DFT results

PBEsol+DMFT run on iron platinum boride Fe3PtB2 (No. 42) finished: largest long-lived d-shell local moment in the paramagnetic state = 1.553 Bohr magnetons, maximum instantaneous local moment of a d shell = 2.224 Bohr magnetons, mass enhancement factor = 3.237
rVV10 run on Ga2Se3 (Cmc21) finished: ω_max(Γ) of the simulation cell = 260.9 cm⁻¹
HISS run on HfPt2Se5Te (P3m1), -2.4% biaxial strain in the (0001) plane finished: computed E_g = 0.57 eV
SCAN run on intermetallic NbRuIrMo (No. 47) finished: ΔH_f = -0.27 eV/atom
WC run on ordered Cs0.5Rb0.5Br (No. 187), 1 + 1 superlattice finished: average volume per atom = 43.3 Å³/atom
r2SCAN meta-GGA run on Hf2CN4 (P-3m1) finished: ΔH_f = -1.39 eV/atom
PET-OMat-S (machine-learned potential) run on lanthanum aluminum gallium oxide La2AlGaO6 (No. 148) (remark: doubtful: the cell is unstable against strain in DFT) finished: polycrystalline shear modulus in the Voigt-Reuss-Hill approximation = 95.45 GPa, Young's modulus (Voigt–Reuss–Hill average) = 241.4 GPa, C11 = 306.2 GPa, C12 = 118.5 GPa, C13 = 91.67 GPa, C33 = 321.2 GPa
HSE12s run on C1 Ca2 Co2 Ge2 (No. 12) finished: N(E) within ~0.2 eV of E_F = 0.405 states/eV per atom
MACE-MPA-0 (machine-learned potential) run on intermetallic Ru2Cu3 (No. 139) finished: wavenumber of the lowest-lying optical phonon at the Brillouin zone centre (negative if imaginary) = 84.96 cm⁻¹
r2SCAN meta-GGA run on Ga2 Ge1 Rb2 Si1 (No. 187), +2% biaxial strain in the (0001) plane finished: wavenumber of the lowest-lying optical phonon at the Brillouin zone centre (negative if imaginary) = 44.06 cm⁻¹
r2SCAN meta-GGA run on H1 Mg1 P1 Ra1 (No. 156), +1% biaxial strain in the (0001) plane finished: computed lowest direct band-gap energy E_dir = 2.670 eV
r²SCAN+D3(BJ) run on indium gallium aluminum oxide InGa2AlO6 (No. 1) finished: computed E_g = 3.20 eV
BLYP run on silver tantalum niobium sulfide Ag6TaNbS8 (No. 115) finished: ΔH_f = -0.61 eV/atom
HISS+SOC run on rock salt GaTe (remark: without LO-TO splitting) finished: ω_max(Γ) = 61 cm⁻¹; vs experiment: GaTe (monoclinic layered, C2/m): highest zone-centre phonon 283 cm⁻¹ (single crystal, 300 K, micro-Raman)
AM05 run on Ge3 Pt2 Si3 Sr2 (No. 5) finished: N(E) within ~0.4 eV of E_F = 0.303 states/eV per atom
DFT-LDA run on nickel copper antimonide NiCuSb2 (No. 164) finished: N(E) within ~0.2 eV of E_F = 0.385 states/eV per atom, average Fermi velocity = 7.302 10⁵ m/s
r2SCAN meta-GGA run on indium gallium arsenide InGa2As3 (No. 21) finished: wavenumber of the lowest-lying optical phonon at the Brillouin zone centre (negative if imaginary) = 60.93 cm⁻¹, average lattice thermal conductivity at 300 K = 18.41 W m-1 K-1, orientation-averaged phonon thermal conductivity at 300 K for isotopically pure material = 18.53 W m-1 K-1
r2SCAN meta-GGA run on Al1 Ga1 N1 Sb1 (No. 26) finished: ΔH_f = -0.31 eV/atom
MS-PBEl run on intermetallic PdAuAgCu (No. 99) finished: N(E) within ~0.2 eV of E_F = 0.335 states/eV per atom, average Fermi velocity = 7.988 10⁵ m/s
DFT (PBEsol) run on TiNbAl (P63/mmc) finished: C33 = 315.8 GPa, C44 = 66.97 GPa, Poisson's ratio (Hill) = 0.267, polycrystalline longitudinal sound velocity = 6.710 km/s, speed of sound (shear waves, polycrystal) = 3.785 km/s, elastic Debye temperature θ_D = 494.0 K
r2SCAN meta-GGA run on Zn2Si2P2SbAs (P1) (remark: doubtful) finished: static dielectric constant κ = 12.9
r2SCAN meta-GGA run on C1 Ge3 Si6 Sn2 (No. 5), +1.6% biaxial strain in the (001) plane, other dimensions held (remark: doubtful: the gap is so narrow that the bands may be crossed or inverted) finished: computed E_g = 0.05 eV
HSE06 hybrid DFT run on Ba2 F2 Fe2 O1 S2 (No. 139) (remark: doubtful) finished: computed E_g = 1.98 eV
vdW-DF3-opt2 run on intermetallic Au2Pd (No. 139) (remark: doubtful: it includes the strain energy of another functional's geometry) finished: ΔH_f = -0.06 eV/atom